At the GGA-PBE level, Na<sub>3</sub>TaNb<sub>2</sub>O<sub>9</sub> (P-3m1) shows a volume of 12.6 A^3/atom.
According to GGA-PBEsol, gamma-CuTi-type ZrAg ((100) biaxial strain, ε<sub>∥</sub> = -1.5%, ε<sub>⊥</sub> = 0) (remark: without LO-TO splitting) has a highest phonon wavenumber at q = 0 (without LO–TO splitting) of 223 cm^-1.
According to GGA-PBE, HfTiO4 (P-421m) has a m<sub>h</sub>* (harmonic average over directions) of 2.485 m_e.
According to r²SCAN, spinel Y2CdS4 (Fd-3m) has a lowest q = 0 optical phonon frequency ν<sub>opt</sub> (minus sign if imaginary) of 60.63 cm^-1, a direction-averaged optical dielectric constant of 5.523, a long-wavelength index of refraction (isotropic average) of 2.350 and a birefringence n<sub>∥</sub> − n<sub>⊥</sub> relative to the optic axis of 0.000.
At the GGA-PBEsol level, SnSi<sub>7</sub>C<sub>8</sub> (Cm) (biaxial ε<sub>∥</sub> = -0.5%, (001) plane) shows a m<sub>h</sub>* (harmonic average over directions) of 0.627 m_e, a total energy per atom referenced to zero strain of 0.928 meV per atom and an average in-plane stress (tensile positive) of -2.634 GPa.
In the lab, unstrained LaYS3 (P21/m) shows a band gap of 2.0 eV (at an unstated temperature). At the DFT-LDA level, LaYS<sub>3</sub> (P3m1) (+1% [11-20] uniaxial strain, lateral dimensions fixed) shows a calculated E<sub>g</sub> of 1.98 eV.
According to rev-vdW-DF2, LiAuTaCl6 (R3) (at 1 GPa) has a cell parameter a of 6.351 Å, a unit cell dimension c of 17.04 Å, a theoretical density of 5.002 g/cm3, a nearest-neighbor distance averaged over all atoms of 2.420 Å, a shortest Cl–neighbor distance in the first coordination shell of 2.377 Å and a distance from chlorine to the furthest atom in its first coordination sphere of 2.603 Å.
According to r²SCAN+SOC, MoWO<sub>5</sub> (I4mm) (at 9 gigapascals) has a N(E) within ~0.2 eV of E<sub>F</sub> of 0.369 states/eV per atom.